{"compound": "monoclinic Na₂AgAuF₄", "space_group": "Pm", "method": "r²SCAN", "volume per atom [Å3/atom]": 14}
{"compound": "cubic ErPtBi", "space_group": "F-43m", "method": "PBEsol", "a-axis lattice constant [Å]": 6.654, "ρ [g cm⁻³]": 12.88, "average nearest-neighbor distance [Å]": 2.881, "shortest Er–neighbor distance in the first coordination shell [Å]": 2.881, "maximum first-shell Er–neighbour separation r_max [Å]": 2.881}
{"compound": "rhombohedral CrMo₃Ru₂", "space_group": "R-3m", "system": "(11-20) biaxial strain, ε = -2.4%", "method": "HSE06", "calculated band-gap energy [eV]": 0.0}
{"compound": "tetragonal Ti₄RuCu", "space_group": "P4/mmm", "method": "HSE06", "bulk modulus K [GPa]": 151}
{"compound": "alpha-GeSe", "space_group": "Pnma", "system": "+1% uniaxial strain along [010]", "method": "HSE06", "calculated smallest valence-to-conduction band gap at the same k-point [eV]": 1.488, "experiment": "unstrained GeSe (Pnma): smallest direct gap = 1.15 eV (single crystal, room-temperature absorption)"}
{"compound": "rhombohedral PtNi", "space_group": "R-3m", "method": "r2SCAN+rVV10", "volume per atom [Å3/atom]": 13}
{"compound": "Ti", "space_group": "P6/mmm", "system": "-2.4% uniaxial strain along [1-100]", "method": "SG4", "remark": "without LO-TO splitting", "highest optical phonon frequency at Γ [cm-1]": 226}
{"compound": "RbAu3Si", "space_group": "R3m", "system": "+0.5% biaxial strain in the (11-20) plane", "method": "PBEsol", "calculated band-gap energy [eV]": 0.0}
{"compound": "monoclinic Ti₂Fe₃S₄", "space_group": "Cm", "method": "PBEsol", "bulk modulus K [GPa]": 102}
{"compound": "tetragonal Nb₂CrZn", "space_group": "P4/mmm", "method": "PET-OMat-S (machine-learned potential)", "GH [GPa]": 34.08, "Hill Young's modulus EH [GPa]": 95.37, "single-crystal elastic constant C11 [GPa]": 238.8, "single-crystal elastic constant C12 [GPa]": 117.9, "single-crystal elastic constant C13 [GPa]": 136.7, "single-crystal elastic constant C33 [GPa]": 175.2}
{"compound": "tetragonal LuZr₂N₃", "space_group": "I4/mmm", "method": "PBEsol", "electronic density of states near the Fermi level (within about 0.2 eV) [states/eV per atom]": 0.260, "GH [GPa]": 167.4, "Hill Young's modulus EH [GPa]": 408.2, "single-crystal elastic constant C11 [GPa]": 450.8, "single-crystal elastic constant C12 [GPa]": 177.5, "single-crystal elastic constant C13 [GPa]": 102.3}
{"compound": "trigonal MoAlN₂", "space_group": "P3m1", "method": "PBEsol", "lowest optical phonon frequency at Γ (imaginary shown as negative) [cm-1]": 164.9}
{"compound": "hexagonal VIr₃", "space_group": "P6₃/mmc", "method": "PBEsol+DMFT", "largest local d moment surviving at long times in the paramagnet [μB]": 0.070, "instantaneous d-shell moment (maximum over sites) [μB]": 1.819, "QP mass enhancement": 1.053}
{"compound": "tetragonal Y₄Sn₂N", "space_group": "I4/mmm", "method": "PBEsol", "electronic density of states near the Fermi level (within about 0.2 eV) [states/eV per atom]": 0.792, "GH [GPa]": 38.42, "Hill Young's modulus EH [GPa]": 99.16, "single-crystal elastic constant C11 [GPa]": 156.3, "single-crystal elastic constant C12 [GPa]": 32.78, "single-crystal elastic constant C13 [GPa]": 46.89}
{"compound": "ZrPt2S2Te4", "space_group": "P3m1", "system": "+2.25% biaxial strain in the (0001) plane", "method": "rVV10", "remark": "without LO-TO splitting", "highest optical phonon frequency at Γ [cm-1]": 263}
{"compound": "triclinic LaYO₄", "space_group": "P1", "system": "(010) biaxial strain, ε = +3%", "method": "PET-OMAD-S+D3(BJ) (machine-learned potential)", "volume per atom [Å3/atom]": 14}
{"compound": "trigonal TaNb₃C₂N₂", "space_group": "P3m1", "method": "HSE06", "calculated band-gap energy [eV]": 0.0}
{"compound": "orthorhombic GaAlAsSb", "space_group": "Pmc2₁", "method": "r²SCAN", "calculated band-gap energy [eV]": 0.5}
{"compound": "BaAu2Sn2", "space_group": "I4/mmm", "method": "optB88-vdW", "calculated band-gap energy [eV]": 0.0}
{"compound": "LaAuSe2", "space_group": "C2/m", "system": "-3% biaxial strain in the (001) plane", "method": "PBEsol", "remark": "doubtful", "mean electronic dielectric constant ε∞": 9.628, "directionally averaged long-wavelength refractive index": 3.103}
{"compound": "rhombohedral Ga₂PbBr₆", "space_group": "R3", "method": "HSE06+D3", "remark": "without LO-TO splitting", "highest optical phonon frequency at Γ [cm-1]": 314}
{"compound": "rhombohedral PdNi₂Sn₄", "space_group": "R-3m", "system": "under 16 GPa pressure", "method": "r²SCAN", "lowest optical phonon frequency at Γ (imaginary shown as negative) [cm-1]": 99.41}
{"compound": "RuPt", "space_group": "P4/mmm", "method": "HSE06", "volume per atom [Å3/atom]": 14}
{"compound": "ZnCd4SeTe4", "space_group": "Imm2", "method": "HSE06", "lowest optical phonon frequency at Γ (imaginary shown as negative) [cm-1]": 31.36}